| Compound | Space group | Case | Functional | Remark | Result | experimental value |
|---|---|---|---|---|---|---|
| 1T-ZrS2 | - | - | r2SCAN-L | - | atomic volume 23.7 A^3/atom | - |
| NiPS3 | #12 | - | AM05 | it relaxed far from the starting structure | Ni spin moment 0.96 μB | ordered moment = 1.05 μB (for Ni, by neutron diffraction) |
| Ba2BiInSe5 | #36 | - | r2SCANh | - | atomic volume 31.0 A^3/atom | volume = 30.29 Å³/atom (293 K, diffraction) |
| A15 V3Si | #223 | - | revPBE | - | elastic modulus C33 236 GPa; elastic modulus C44 65.4 GPa; elastic modulus C66 65.4 GPa | C44 = 77.1 GPa (A15, single crystal, 77 K) |
| Ba2B6O9(OH)4 | P21 | - | r2SCAN+D3 | - | atomic volume 9.8 A^3/atom | volume = 9.86 Å³/atom (296 K, diffraction) |
| RbCuZrS3 | #63 | - | PBE | - | lattice constant a 3.780 Å; lattice parameter b 14.955 Å; cell length c 9.845 Å | a = 3.76 Å (single crystal, 293 K, single-crystal X-ray diffraction, on the paper's own axes) |
| body-centered tetragonal In | - | - | revTPSS | - | atomic volume 25.1 A^3/atom | volume = 25.49 Å³/atom (diffraction) |
| trippkeite CuAs2O4 | - | - | AM05 | - | G_iso 8.36 GPa; polycrystalline Young's modulus E 20.7 GPa; Poisson coefficient ν in the isotropic approximation 0.238; elastic modulus C11 9.0 GPa; elastic modulus C12 6.2 GPa; elastic modulus C13 3.8 GPa | - |
| filled skutterudite EuRu4Sb12 | - | - | r2SCANh | - | Eu spin moment 6.95 μB | - |
| CdCr2S4 thiospinel | - | - | PBEsol+U | of the electrons alone, at long wavelengths, on the crystal relaxed again in that, with a U of 2.8 eV on Cr | refractive index (RI) 3.06; birefringence 0.000 | refractive index = 2.84 (spinel, at 10000 nm, 298 K, ellipsometry) |
| CrAs | #62 | - | HSE06+D3 | - | atomic volume 16.2 A^3/atom | volume = 15.57 Å³/atom (diffraction) |
| D8₈ Mn5Si3 | - | - | LDA | - | atomic volume 10.6 A^3/atom | volume = 12.38 Å³/atom (diffraction) |
| wurtzite CuH | - | - | revPBE+D3 | - | ΔEf 0.17 eV atom⁻¹ | formation enthalpy = 5.1 kcal/mol (298 K) |
| BeAl2O4 | #62 | - | RPBE | - | ion-clamped dielectric constant 3.19 | - |
| β-Nb3Br8 | - | - | BLYP | it relaxed far from the starting structure | atomic volume 51.1 A^3/atom | volume = 25.64 Å³/atom (diffraction) |
| D024 TiPd3 | - | - | PET-OMat (a learned potential that was trained on PBE), at its own relaxed structure and not DFT's | - | ΔEf -0.65 eV atom⁻¹ | formation enthalpy = -260 kJ/mol |
| Gd(NO3)(OH)2 | #4 | - | HSEsol | - | ΔEf -1.62 eV atom⁻¹ | - |
| L21 Ru2VSi | - | - | B3LYP | - | lattice constant a 5.959 Å | - |
| SbSeI | #62 | - | LDA | without LO-TO splitting | highest-frequency Γ mode without LO–TO splitting 208 cm^-1 | SbSeI (Pnma): highest zone-centre phonon = 207 cm⁻¹ (film, Raman) |
| OsSe2 | #205 | - | PBEsol | - | ΔEf -0.24 eV atom⁻¹ | formation enthalpy = -120.1 kJ/mol (cubic, 298 K) |
| CsBiGeS4 | #14 | - | BLYP | - | lattice constant a 7.036 Å; lattice parameter b 7.582 Å; cell length c 20.290 Å; lattice angle β 113.54 degrees | - |
| YAg2 | #139 | - | MACE-MPA-0 (a learned potential that was trained on PBE), at its own relaxed structure and not DFT's | - | atomic volume 21.8 A^3/atom | - |
| AgTe | Pnma | - | BLYP | it relaxed far from the starting structure | ΔEf -0.09 eV atom⁻¹ | - |
| Bi2Hg3S2Cl8 | #12 | after r2SCAN+rVV10 structural relaxation | QSGW | - | theoretical smallest direct gap 5.46 eV | optical gap = 3.26 eV (at an unstated temperature, by optical measurement) |